DFT results

Task: estimate the DSH result for Cd6Se5Te (Pmm2).
Answer: computed widest gap near the Fermi level 1.552 eV and computed gap between filled and empty levels 1.552 eV

Task: estimate the vdW-DF-cx result for an oxygen dopant on a nitrogen site (next to 4 In and 2 Sc) in YSc4In3N8 (P2/m) (site fraction 1/16).
Answer: computed widest gap near the Fermi level 1.029 eV and computed gap between filled and empty levels 0.000 eV

Q: What does DFT-LDA give for the neutral potassium self-interstitial in K3BiAs6Se12 (P-3) (44 atoms per supercell)?
A: The computed widest gap near the Fermi level is 1.161 eV and the computed gap between filled and empty levels is 0.000 eV.

Q: What does AM05+U give for CoAsS (P213)?
A: The computed widest gap near the Fermi level is 0.831 eV and the computed gap between filled and empty levels is 0.831 eV.
Measurements on CoAsS (cobaltite, Pca21) find a band gap of 0.75 eV (298 K).

Task: estimate the HSE06 hybrid DFT result for La2PdZnO6 (R-3).
Answer: computed widest gap near the Fermi level 3.166 eV and computed gap between filled and empty levels 3.166 eV

Q: What does HSE06 hybrid DFT give for a lanthanum dopant on a strontium site in LiSrP (P-6m2) (site fraction 1/8)?
A: The computed widest gap near the Fermi level is 1.053 eV, the computed gap between filled and empty levels is 0.000 eV, the net spin moment of the cell is 1 μB and the largest spin moment on one atom is 0.090 μB.

Task: estimate the r2SCANh result for Sc substituting for Ni in ilmenite NiTiO3 (R-3) (12.5% Sc) (remark: not the ground state; doubtful: the run may have ended in a false, metastable or unconverged electronic or spin state).
Answer: computed widest gap near the Fermi level 3.175 eV and computed gap between filled and empty levels 0.000 eV

Task: estimate the HISS result for Sr3GeN3 (R-3) (remark: doubtful).
Answer: computed widest gap near the Fermi level 1.064 eV

Task: estimate the r2SCANh result for a sulfur dopant on a chlorine site in Rb2AgCuBr4Cl2 (I4/mmm) (site fraction 1/8) (remark: doubtful).
Answer: computed widest gap near the Fermi level 0.408 eV, computed gap between filled and empty levels 0.408 eV, net spin moment of the cell 3 μB and largest spin moment on one atom 0.533 μB

Task: estimate the r2SCAN meta-GGA result for a neutral missing calcium atom in Ba2Ca2As2O (I4/mmm) (35 atoms per supercell).
Answer: computed widest gap near the Fermi level 0.954 eV and computed gap between filled and empty levels 0.000 eV

Q: What does HISS+SOC give for a germanium dopant on a lead site (3-fold site) in Pb3O4 (P42/mbc) (site fraction 1/12)?
A: The computed widest gap near the Fermi level is 2.005 eV and the computed gap between filled and empty levels is 2.005 eV.
As measured, undoped Pb3O4 (red lead, P42/mbc) has a band gap of 2.14 eV.

Task: estimate the r2SCAN0 result for a platinum dopant on a tin site in ZrSnS2Se2 (C2/m) (site fraction 1/6).
Answer: computed widest gap near the Fermi level 1.563 eV and computed gap between filled and empty levels 1.563 eV

Task: estimate the optB88-vdW result for neutral lithium at an interstitial site in HfZr3Se8 (R-3m) (24 atoms per supercell).
Answer: computed widest gap near the Fermi level 0.304 eV and computed gap between filled and empty levels 0.000 eV

Task: estimate the DFT (PBEsol) result for P substituting for S (5-fold site) in Y2OS2 (P21/c) (1 in 16).
Answer: computed widest gap near the Fermi level 1.559 eV and computed gap between filled and empty levels 0.362 eV

Q: What does DD-r2SCANH give for a neutral Al vacancy (site 1 of 2) in Y2In3Al3N8 (P-4) (32-atom cell) (remark: doubtful: the moment doesn't fit the electron count, so bands are partly filled on this k-mesh)?
A: The computed widest gap near the Fermi level is 0.584 eV, the computed gap between filled and empty levels is 0.000 eV, the net spin moment of the cell is 2 μB and the largest spin moment on one atom is 0.592 μB.

Q: What does ωB97X give for a rhodium dopant on a copper site in delafossite CuGaO2 (R-3m) (x_Rh = 14.3%) (remark: doubtful)?
A: The computed widest gap near the Fermi level is 5.941 eV.
In experiments on undoped CuGaO2 (R-3m), the band gap is 2.55 eV (powder, optical absorption).

Q: What does HSE06 hybrid DFT give for S substituting for O in KPtO6I (P312) (1 in 18)?
A: The computed widest gap near the Fermi level is 3.094 eV and the computed gap between filled and empty levels is 3.094 eV.

Q: What does sX-LDA give for a chromium dopant on a silicon site in SiN2 (Pa-3) (site fraction 1/16) (remark: doubtful)?
A: The computed widest gap near the Fermi level is 4.239 eV.

Q: What does DD-RSH-CAM give for a selenium dopant on an oxygen site in Cu2CdO4 (I41/a) (x_Se = 6.25%) (remark: doubtful: the step to a band edge, which was taken from another method's bands, may not hold here)?
A: The computed widest gap near the Fermi level is 1.598 eV and the computed gap between filled and empty levels is 1.598 eV.

Task: estimate the RS-DDH result for a niobium dopant on a tantalum site in Ta2SnO6 (C2/c) (site fraction 1/8).
Answer: computed widest gap near the Fermi level 3.203 eV and computed gap between filled and empty levels 3.203 eV

Task: estimate the HSE06 hybrid DFT result for a germanium dopant on an indium site in InAl4P5 (I-4m2) (site fraction 1/5).
Answer: computed widest gap near the Fermi level 2.188 eV and computed gap between filled and empty levels 0.000 eV

Task: estimate the DFT (PBEsol) result for a sulfur dopant on an oxygen site (3-fold site) in glaserite-type K3NaMo2O8 (P-3m1) (site fraction 1/24).
Answer: computed widest gap near the Fermi level 3.555 eV and computed gap between filled and empty levels 3.555 eV

Q: What does HSE06 hybrid DFT give for an iridium dopant on a silicon site in SrSiO3 (Pm-3m) (x_Ir = 25%) (remark: doubtful: the run may have ended in a false, metastable or unconverged electronic or spin state)?
A: The computed widest gap near the Fermi level is 2.771 eV, the computed gap between filled and empty levels is 0.232 eV and the largest spin moment on one atom is 0.555 μB.

Q: What does HSE06 hybrid DFT give for GaAl2BAs4 (Pmm2)?
A: The computed widest gap near the Fermi level is 1.383 eV and the computed gap between filled and empty levels is 1.383 eV.